Al4Ru5Nb (space group P4/mmm, no. 123), external pressure of 5 GPa
functional: PET-OMat-S (machine-learned potential)
average volume per atom: 13.8 Å³ per atom

ordered Ta0.2Nb0.8 (space group C2/m, no. 12)
functional: PBEsol
average volume per atom: 17.5 Å³ per atom

Bi2Zr3Sb (space group Cmcm, no. 63), uniaxially strained by -4.5% along [010]
functional: r2SCAN
average volume per atom: 24.2 Å³ per atom

ZrTaGeSn (space group P3m1)
functional: PET-MAD-S 1.6 (machine-learned potential)
average volume per atom: 20.9 Å³ per atom

TaPt6Pb (space group Amm2)
functional: r2SCAN
average volume per atom: 16.5 Å³ per atom

Na2BaSrB2O6 (space group Cm), -1% biaxial strain in the (100) plane
functional: r2SCAN
average volume per atom: 12.7 Å³ per atom

LaYO3 (space group R-3), at 3 GPa
functional: SCAN+rVV10
average volume per atom: 15.5 Å³ per atom

BiGaSe (space group R-3m, no. 166)
functional: r2SCAN+rVV10
average volume per atom: 25.6 Å³ per atom

InTi2ScN (space group P4/mmm, no. 123)
functional: PBEsol
average volume per atom: 15.2 Å³ per atom

Cu5Au (space group Pmmn, no. 59), uniaxially strained by +0.75% along [001]
functional: PBEsol
average volume per atom: 12.4 Å³ per atom

Al2GaZr (space group P4/mmm, no. 123)
functional: MACE-MPA-0 (machine-learned potential)
average volume per atom: 17.0 Å³ per atom

CuNa5O2Te (space group P4/mmm, no. 123)
functional: r2SCAN
average volume per atom: 20.3 Å³ per atom

RbKBa2P2 (space group P-4m2)
functional: AM05
average volume per atom: 37.3 Å³ per atom

Ti4AlN3 (space group P63/mmc)
functional: LDA+U
average volume per atom: 11.0 Å³ per atom
lab value: volume 11.33 Å³/atom (diffraction)

MnMgTeO6 (space group P312, no. 149), external pressure of 4 GPa
functional: r2SCAN
remark: not the ground state
average volume per atom: 10.4 Å³ per atom

Zn4HgS4Te (space group Cm)
functional: PBEsol
average volume per atom: 21.8 Å³ per atom